Computed values

According to HSE06, the (1 1 0) facet of gamma-CuBr (slab thickness = 4.0 Å) has a calculated smallest direct gap of 2.982 eV. Measurements on bulk CuBr (F-43m) find a band gap of 3.08 eV.
At the HSE06 level, the (010) surface of Al4P3As in Cm (7.8 Å film) shows a calculated smallest direct gap of 2.268 eV.
At the HSE06@PBE level, A-type Y2O3 shows a calculated smallest direct gap of 6.132 eV. As measured, Y2O3 (Ia-3) has a band gap of 5.6 eV (approximate value).
At the HSE06@PBE level, BiTeCl in P63mc shows a calculated smallest direct gap of 1.704 eV. As measured, BiTeCl (P63mc) has a band gap of 0.77 eV (an absorption edge that doping may raise slightly, at 5 K, by infrared transmission, on thin flakes).
According to HSE06@PBE, a sheet of MgSn3O4 in Amm2 (2 layers) has a calculated smallest direct gap of 2.598 eV.
At the vdW-DF level, the (1 0 0) facet of beta-GaAlO3 in C2/m, no. 12 (slab thickness = 5.9 Å) shows a calculated smallest direct gap of 3.045 eV. In experiments on GaAlO3 (alloy, R-3c), the band gap is 6.45 eV (film, XPS energy-loss onset).
According to HSE06+D3(BJ), the (0 0 1) facet of LuN in Fm-3m, no. 225 (slab thickness = 11.9 Å) has a calculated smallest direct gap of 1.139 eV. Measurements on bulk LuN (Fm-3m) find a smallest direct gap of 1.6 eV (optical interband edge).
According to PBEsol, the (1 1 0) facet of galena (PbS) in Fm-3m, no. 225 (slab thickness = 8.5 Å) has a calculated smallest direct gap of 1.412 eV. In the lab, bulk PbS (rocksalt, Fm-3m) shows a smallest direct gap of 0.41 eV (300 K, direct).